F3 P3 Pd1 Ta2 (Cm) by PBE+D3(BJ) => cell parameter a 12.36 Å, lattice parameter b 2.745 Å, lattice constant c 9.328 Å, mass density 7.147 g/cm3, average nearest-neighbor distance 2.210 Å, β angle of the conventional unit cell 114.8 °
cubic RbMgF$_{3}$ by SevenNet-0 (machine-learned potential) => VRH Poisson's ratio 0.249, polycrystalline longitudinal elastic wave velocity v$_{l}$ 5.369 km/s, polycrystalline transverse sound velocity 3.104 km/s, Debye temperature Θ$_{D}$ from the average sound velocity 424.8 K
hcp Ru (P63/mmc), at 2.5 GPa by EAM (force field) => volume 13.5 Å³/atom; vs experimental value: Ru (P63/mmc) at ambient pressure: volume 13.55 Å³/atom (diffraction)
Sc$_{2}$InAlN$_{4}$ (scandium indium aluminum nitride) (Pmmm), -0.75% biaxial strain in the (001) plane by PET-OMat-S (machine-learned potential) => E$_{strain}$ 1.704 meV/atom, average in-plane normal stress (+ tensile, − compressive) -3.285 GPa
Ga1 In1 P1 Sb1 (P3m1), on the lattice of InGaAsSb by LDA+SOC => mean density of states in a window of roughly ±0.2 eV centred on E$_{F}$ 0.141 states/eV per atom
Li2MgIn (Fm-3m) by GGA-PBEsol => volume 18.5 Å³/atom
CuGaSe$_{2}$ (copper gallium selenide) (P3m1) by PET-OMat-S (machine-learned potential) => heat of formation -0.40 eV/atom; vs experimental value: CuGaSe2 (I-42d): formation enthalpy -316.6 kJ/mol
Pb$_{4}$SnSe$_{5}$ (lead tin selenide) (I4/mmm), -3% biaxial strain in the (001) plane by PET-OMat-S (machine-learned potential) => E$_{strain}$ 22.43 meV/atom, average in-plane normal stress (+ tensile, − compressive) -4.410 GPa
TaTiRe2 (P2/m), -1% biaxial strain in the (001) plane by GGA-PBE => volume 15.7 Å³/atom
cubic ZrO$_{2}$ by PBEsol+SOC => computed band gap 3.28 eV; vs experimental value: band gap 5.8 eV (cubic fluorite, indirect)
As1 Ga1 In1 Sb1 (P3m1), +3% shear strain between [0001] and [1-100] by GGA-PBEsol => E$_{strain}$ 1.751 meV/atom, shear stress 0.661 GPa
GeSi3 (P3m1), -1% biaxial strain in the (10-10) plane by GFN1-xTB (tight binding) => E$_{strain}$ 2.370 meV/atom, average in-plane normal stress (+ tensile, − compressive) -1.692 GPa
vacancy-ordered double perovskite Cs$_{2}$SnCl$_{6}$, on the lattice of Tl2SnCl6 by GGA-PBE => CBM effective mass 0.53 m_0
InAlSb$_{2}$ (indium aluminum antimonide) (Ima2) by PET-MAD-S 1.6 (machine-learned potential) => heat of formation -0.24 eV/atom
Sr$_{2}$ZrTiO$_{6}$ (strontium zirconium titanium oxide) (Fm$\bar{3}$m) by GGA-PBE => computed band gap 2.43 eV
Ge2BiSbSe5 (R3m) by optB88-vdW => heat of formation -0.28 eV/atom
AgSb$_{2}$ (silver antimonide) (P2$_{1}$/c) by GGA-PBEsol => cell parameter a 6.850 Å, lattice parameter b 5.915 Å, lattice constant c 9.203 Å, mass density 6.771 g/cm3, average nearest-neighbor distance 2.723 Å, β angle of the conventional unit cell 112.4 °
LaYP$_{2}$ (lanthanum yttrium phosphide) (P4/mmm) by r²SCAN => mass density 4.718 g/cm3, average nearest-neighbor distance 2.939 Å, cell parameter a 4.165 Å, lattice constant c 5.878 Å, mean distance d$_{avg}$ of the 6 nearest atoms from the P site 2.943 Å
Bi2 Sb1 Se3 (P3m1), -1% biaxial strain in the (0001) plane by PET-OMAD-S+D3(BJ) (machine-learned potential) => E$_{strain}$ 0.749 meV/atom, average in-plane normal stress (+ tensile, − compressive) -0.453 GPa
CsCl-type CsBr (Pm$\bar{3}$m), at 6 GPa by r2SCAN+D3(BJ) => computed smallest valence-to-conduction band gap at the same k-point 4.992 eV; vs experimental value: CsBr (CsCl type, Pm-3m) at ambient pressure: band gap 7.3 eV (mostly low-temperature values)
ZrTiO$_{4}$ (zirconium titanium oxide) (P2$_{1}$/m) by HSE => computed smallest valence-to-conduction band gap at the same k-point 4.506 eV; vs experimental value: ZrTiO4 (alloy, Pbcn): band gap 3.65 eV (diffuse reflectance at room temperature)
PtMnSi (platinum manganese silicide) (F$\bar{4}$3m) by GGA-PBEsol => net magnetization 1.01 Bohr magnetons per atom; vs experimental value: PtMnSi (orthorhombic TiNiSi-type, Pnma): saturation moment per atom 1 μB (in a saturating field, 2 K, pulsed-field magnetisation up to 600 kOe)
Sr$_{2}$TiNbO$_{6}$ (strontium titanium niobium oxide) (P4/mmm) by GGA-PBEsol => cell parameter a 3.963 Å, lattice constant c 7.916 Å, mass density 5.502 g/cm3, average nearest-neighbor distance 2.124 Å, shortest bond length from Ti to its first coordination sphere 1.966 Å, d$_{max}$ from Ti to its first coordination shell 1.982 Å
Ta$_{2}$NbN$_{3}$ (tantalum niobium nitride) (Imm2), Imm2 order with 42% unlike pairs by GGA-PBEsol => mean density of states in a window of roughly ±0.4 eV centred on E$_{F}$ 0.081 states/eV per atom, configurational energy relative to the ordered Imm2 structure containing 50% unlike pairs -0.509 meV/atom
Ta$_{2}$ZnSi (tantalum zinc silicide) (Pmmm) by SCAN (remark: doubtful) => Fermi velocity averaged over the Fermi surface 6.240 10⁵ m/s
Cd2Zn3Se2Te3 (R3m) by r²SCAN => hole effective mass (harmonic mean over directions) 0.305 m_0
NaLiMn2S4 (Pm), -4.5% biaxial strain in the (001) plane by GGA-PBE => volume 19.8 Å³/atom
W$_{2}$MoSi$_{6}$ (tungsten molybdenum silicide) (C222), -0.75% biaxial strain in the (001) plane by GGA-PBEsol => d$_{max}$ from Si to its first coordination shell 2.651 Å, strain perpendicular to the (001) plane 0.491 %
cubic GaSb, -2.4% uniaxial strain along [001] by PET-OMAD-S+D3(BJ) (machine-learned potential) => volume 27.3 Å³/atom
LaNi4Cu (P-6m2) by GGA-PBEsol => cell parameter a 4.960 Å, lattice constant c 3.931 Å, mass density 8.668 g/cm3, average nearest-neighbor distance 2.501 Å
As1 F1 Tl4 (R$\bar{3}$m) by PBE+D3(BJ) (remark: doubtful) => mean density of states in a window of roughly ±0.2 eV centred on E$_{F}$ 0.342 states/eV per atom
Sc4BN5 (C2/m) by PET-MAD-S 1.6 (machine-learned potential) => heat of formation -1.38 eV/atom